Computed values

r²SCAN+rVV10 gives Cu2LaSi2 (space group I4/mmm) a volume of 17 Å³ per atom. As measured, Sb2TeSe2 (R3m) has a volume of 28.79 Å³/atom (diffraction). rev-vdW-DF2 predicts that Sb2TeSe2 (space group R3m) has a volume of 29 Å³ per atom. r2SCAN gives SmSiBO5 (space group P3_1) a volume of 11 Å³ per atom. r2SCAN gives Co2SbAs (space group P-6m2) a volume of 15 Å³ per atom.